DFT results

[HSE06] orthorhombic Fe2CoNi [F222]: mean atomic volume = 11.9 Å3/atom
[r²SCAN] triclinic Mg2Cd2Zn2SeS5 [P1]: crystal density = 3.877 g/cm³, nearest-neighbor distance averaged over all atoms = 2.401 Å, cell parameter a = 6.952 Å, cell length b = 6.958 Å, c-axis length = 6.977 Å, average distance from Se to its 4 nearest neighbors = 2.530 Å
[SG4] tetragonal TiW [P4/nmm] (remark: without LO-TO splitting): top zone-centre optical mode = 274 cm-1
[r²SCAN] monoclinic AlIn2Ga2As5 [Cm]: direction-averaged hole mass mh (harmonic mean) = 0.121 m_0, highest Gamma-point phonon wavenumber of the calculated cell = 352.4 cm-1, mixing energy relative to Al3Ga2As5 and In3Ga2As5 in the Imm2 structure = 3.127 meV atom⁻¹
[r²SCAN] diamond cubic tin, -1% [110] uniaxial strain: mean atomic volume = 35.2 Å3/atom [experiment: unstrained Sn (Fd-3m): volume = 34.19 Å³/atom (diffraction)]
[HSE06] monoclinic CoTe5 [P2/m] (remark: doubtful: it relaxed to a cell whose proportions differ from the given one's by over 8%; without LO-TO splitting): top zone-centre optical mode = 243 cm-1
[AM05] rhombohedral In3GaP2Sb2 [R3m]: electronic density of states near the Fermi level (within about 0.2 eV) = 0.036 states/eV per atom
[r²SCAN] orthorhombic Ti2RuSi2 [Immm], ε_biax = +1.6% in the (001) plane (remark: without LO-TO splitting): top zone-centre optical mode = 467 cm-1
[rSCAN] tetragonal CsRbTe [P4_2/mmc]: enthalpy of formation = -1.16 eV per atom
[r2SCAN+SOC] tetragonal TiHf2Ga [P4/mmm], with the lattice vectors of TiNb2Ga: electronic density of states near the Fermi level (within about 0.2 eV) = 1.005 states/eV per atom
[PET-OMAD-S (machine-learned potential)] GaAlSb2 [P2/m]: K0 = 46 GPa
[r²SCAN] tetragonal Ta2CO [P4/mmm], with the lattice vectors of Zr2CO: nearest-neighbor distance averaged over all atoms = 2.315 Å, average Ta-site bond length (6 nearest neighbors) = 2.321 Å